DFT results

At the r2SCAN+rVV10 level, Rb2PtS2 (Cmc21) shows a volume per atom of 26.6 Å^3/atom. Experimentally, Rb2PtS2 (Immm) has a volume of 26.33 Å³/atom (diffraction).
According to r2SCAN+rVV10, monoclinic C₁₀H₈Cl₂N₂O₂ (No. 9) has a volume per atom of 10.4 Å^3/atom. In experiments on it, the volume is 10.69 Å³/atom (93 K, diffraction).
At the DFT-r2SCAN level, triclinic AuAsSe (No. 1) shows a volume per atom of 22.6 Å^3/atom.
At the r2SCAN+rVV10 level, Tl5AcSe4 (C2/m) shows a volume per atom of 32.3 Å^3/atom.
At the DFT-r2SCAN level, rhombohedral LaCo₂Ni (No. 160) shows a volume per atom of 17.6 Å^3/atom.
According to DFT-r2SCAN, tetragonal LaCoIrSi₂ (No. 119) has a volume per atom of 16.9 Å^3/atom.
At the DFT-r2SCAN level, hexagonal La₂Ni₃Ga (No. 194) shows a volume per atom of 20.2 Å^3/atom.
At the DFT-r2SCAN level, Co3InN (Pm-3m) shows a volume per atom of 11.2 Å^3/atom.
According to r2SCAN+U+rVV10, orthorhombic K₅TiCl₈ (No. 65) has a volume per atom of 33.0 Å^3/atom.
According to r2SCAN+rVV10, AgAsP2Se6 (R-3) has a volume per atom of 24.4 Å^3/atom.
At the DFT-r2SCAN level, tetragonal CaMg₃₀NbO₃₂ (No. 123) shows a volume per atom of 9.6 Å^3/atom.
At the DFT-r2SCAN level, orthorhombic Nd₂NCl₃ (No. 60) shows a volume per atom of 24.2 Å^3/atom.
At the DFT-r2SCAN level, tetragonal MgNi₁₅Ge₄ (No. 123) shows a volume per atom of 11.2 Å^3/atom.
At the DFT-r2SCAN level, Ra2AmNbO6 (Fm-3m) shows a volume per atom of 16.2 Å^3/atom.
At the r2SCAN+rVV10 level, Li(H2S)(SH) (C2/m) shows a volume per atom of 16.3 Å^3/atom.
At the DFT-r2SCAN level, tetragonal CuAuGa₂S₄ (No. 82) shows a volume per atom of 19.8 Å^3/atom.
At the DFT-r2SCAN level, orthorhombic Ba₆AgSi₂ (No. 71) shows a volume per atom of 42.7 Å^3/atom.
At the DFT-r2SCAN level, tetragonal FeRu₄Ga₃ (No. 123) shows a volume per atom of 13.3 Å^3/atom.
According to r2SCAN+rVV10, monoclinic RbLaSnS₄ (No. 11) has a volume per atom of 29.0 Å^3/atom.
According to r2SCAN+U+rVV10, CsTiSn2Cl8 (P-1) has a volume per atom of 29.2 Å^3/atom.
According to DFT-r2SCAN, monoclinic Y₂NiRh (No. 11) has a volume per atom of 20.7 Å^3/atom.
According to DFT-r2SCAN, Y5Ru (P4/mmm) has a volume per atom of 29.0 Å^3/atom.
According to r2SCAN+rVV10, C4H5N3S (P21/c) has a volume per atom of 10.6 Å^3/atom. In the lab, C4H5N3S (P21/c) shows a volume of 11.17 Å³/atom (150 K, diffraction).
According to DFT-r2SCAN, cubic Mn₂FeGe (No. 216) has a volume per atom of 12.9 Å^3/atom.